Simulation summary

According to r2SCAN, LuPd3Au in P-1 has a density of 13.48 g/cm³, a mean distance to the nearest neighbour of 2.819 Å, a lattice constant a of 4.968 Å, a lattice constant b of 5.017 Å and a lattice constant c of 7.634 Å.

At the PBEsol level, Zr$_{3}$IrCoNiAl$_{3}$ in P$\bar{6}$, #174 shows a density of states within about 0.4 eV of the Fermi level of 0.547 states/eV per atom.

According to r2SCAN, Sr$_{2}$Mg$_{2}$ZnHg$_{3}$Si$_{4}$ in Cm, #8 has a density of 6.294 g/cm³, a mean distance to the nearest neighbour of 2.702 Å, a lattice constant a of 17.63 Å, a lattice constant b of 4.356 Å, a lattice constant c of 7.617 Å and a β of the conventional cell of 115.2 °.

At the PBEsol level, A-La$_{2}$O$_{3}$ shows a shear modulus (Hill average) of 43.65 GPa, a Young's modulus (Hill average) of 117.2 GPa, an elastic constant C11 of 215.9 GPa, an elastic constant C12 of 130.7 GPa and an elastic constant C13 of 86.37 GPa.

According to HSE06, Mn4CuAgGa2 in Pm (on the lattice of V4CuAgGa2) has a density of states within about 0.2 eV of the Fermi level of 0.308 states/eV per atom, a spin polarisation near the Fermi level of -21.41 % and a largest spin moment on one atom of 4.064 μB.

At the PBEsol level, V$_{3}$Ta$_{2}$Al in P4/mmm, #123 shows an elastic constant C33 of 282.6 GPa, an elastic constant C44 of 56.55 GPa, a Poisson's ratio (Hill average) of 0.339, a longitudinal speed of sound in a polycrystal of 5.134 km/s, a transverse speed of sound in a polycrystal of 2.537 km/s and an elastic Debye temperature of 344.3 K.

According to LDA, Fe2AlB2 in Cmmm (spins parallel) has a net moment of 0.42 μB/atom. In experiments on Fe2AlB2 (orthorhombic Fe2AlB2 type, Cmmm), the saturation moment per atom is 0.5 μB (powder, SQUID magnetometry).

According to r2SCAN+D3(BJ), C$_{4}$H$_{4}$GaI$_{3}$N$_{2}$ in P$\bar{1}$, #2 (ε$_{biax}$ = +1.6% in the (001) plane) (remark: doubtful) has a mean electron mass of 4.64 m_e.

According to DD-r2SCANH, K$_{2}$TaNbO$_{6}$ in Cm, #8 (uniaxial strain ε = -1% along [001]) has a calculated smallest direct gap of 4.470 eV.

According to r2SCAN+rVV10, Sn$_{2}$STe in Amm2, #38 (in the unit cell of Pb$_{2}$STe) has a mean distance to the nearest neighbour of 2.722 Å and a mean distance from the Sn site to its first shell of neighbours of 3.010 Å.

According to HSE06, ZrTa2C in Cmmm (remark: doubtful: it includes the strain energy of another functional's geometry) has an energy of formation of -0.53 eV/atom.

According to PBEsol, SrAu2 in P6/mmm (on the lattice of BaAu2) has an elastic constant C13 of 19.69 GPa, an elastic constant C33 of 40.28 GPa, an elastic constant C44 of 15.20 GPa, a Poisson's ratio (Hill average) of 0.354, a longitudinal speed of sound in a polycrystal of 2.426 km/s and a transverse speed of sound in a polycrystal of 1.153 km/s.